Computed values

O₆SnSr₂Ti (P4/mmm, #123) by LAK (remark: doubtful: it includes the strain energy of another functional's geometry) => formation enthalpy -2.99 eV/atom
CsCl-type TmCd (Pm-3m) by DFT (LDA) => lattice constant a 3.634 Å, ρ 9.738 g cm⁻³, average nearest-neighbor distance 3.147 Å; vs lab value: a = 3.645 Å (diffraction)
BiGaO₃ (C2/m, #12), -0.8% uniaxial strain along [001] by DFT (PBE) => strain energy per atom 0.528 meV atom⁻¹, axial stress under uniaxial loading (tensile positive) -1.327 GPa
I₃K₆N (Fm3̄m, #225) by PBE+D3 (remark: doubtful: it includes the strain energy of another functional's geometry) => formation enthalpy -0.85 eV/atom
Co₂Ge₂NiSi (P3m1, #156) by DFT (PBEsol) => volume 11.6 A^3/atom
HfSe₂, two-dimensional crystal by DFT (r2SCAN) => CBM depth below vacuum 4.90 eV
GeSc₂Te₄, two-dimensional crystal by DFT (PBEsol) => average nearest-neighbor distance 2.862 Å, separation of the outermost nuclei along the surface normal 10.27 Å, lattice constant a 4.102 Å, average Sc-site bond length (6 nearest neighbors) 2.922 Å
inverse perovskite Ba₃OPb (Pm3̄m, #221) by MACE-MPA-0 (machine-learned potential) => arithmetic mean of the Voigt and Reuss shear moduli 20.26 GPa, Young's modulus (Voigt–Reuss–Hill average) 50.84 GPa, elastic modulus C11 61.13 GPa, elastic modulus C12 21.27 GPa, elastic modulus C44 20.48 GPa, Voigt-Reuss-Hill Poisson ratio ν_VRH 0.255